DFT results

Q: What does GGA-PBEsol give for Zn3BeS4 (I-42m)?
A: The ε(0) is 8.7.

Q: What does r²SCAN give for AsB3O6 (C2) (remark: doubtful: two programs disagree under PBEsol)?
A: The theoretical lowest direct bandgap is 5.479 eV.

Q: What does PET-OMAD-S (machine-learned potential) give for Zr2TiPt (P4/mmm)?
A: The volume is 18.6 Å3/atom.

In the lab, unstrained Nb4N5 (I4/m) shows a volume of 11.28 Å³/atom (diffraction).
Task: estimate the PET-MAD-S 1.6 (machine-learned potential) result for Nb4N5 (I4/m) ((001) in-plane biaxial strain of +0.8%).
Answer: volume 11.4 Å3/atom

Task: estimate the Stillinger-Weber (force field) result for ZnHg3Te4 (Amm2) (remark: without LO-TO splitting).
Answer: ω_max(Γ) 263 1/cm

Q: What does PBEsol+D3 give for CaSr2O3 (P-3m1) ((0001) in-plane biaxial strain of +1%)?
A: The theoretical lowest direct bandgap is 3.474 eV.

Task: estimate the r2SCAN+D3(BJ) result for Pt4HfSe9Te (P3m1).
Answer: length of lattice vector a 3.745 Å, lattice parameter c 27.55 Å, density ρ 8.915 g/cm^3, avg. NN distance r_NN 2.556 Å, minimum first-shell coordination distance d_min of Te 2.863 Å and first-shell Te bond distance (max.) 2.863 Å

Task: estimate the GGA-PBEsol result for HgZn2Pb3Te6 (C2/m).
Answer: formation energy per atom -0.21 eV/atom

Q: What does PET-OMAD-S (machine-learned potential) give for Ga3Pd2Sc3Si (P-62m)?
A: The lowest Γ-point phonon frequency excluding acoustic modes (imaginary reported as negative) is 109.1 1/cm.

Q: What does PET-OMat-S+D3(BJ) (machine-learned potential) give for MgZnO2 (P-6m2) (+1% biaxial strain in the (10-10) plane)?
A: The E_strained − E_unstrained is 1.146 meV/atom and the mean in-plane normal stress in the tension-positive convention is 1.606 GPa.

Q: What does GGA-PBEsol give for TaAs (I41md) (at 12 GPa)?
A: The elastic stiffness constant C44 is 106.0 GPa, the isotropic Poisson ratio (VRH) is 0.298, the polycrystalline longitudinal sound velocity is 5.460 km s⁻¹, the polycrystalline shear wave velocity is 2.927 km s⁻¹ and the Debye characteristic temperature from elastic data is 385.0 K.

Q: What does PET-OMat-S (machine-learned potential) give for IrCuSrGe2 (I-4m2)?
A: The formation energy per atom is -0.44 eV/atom.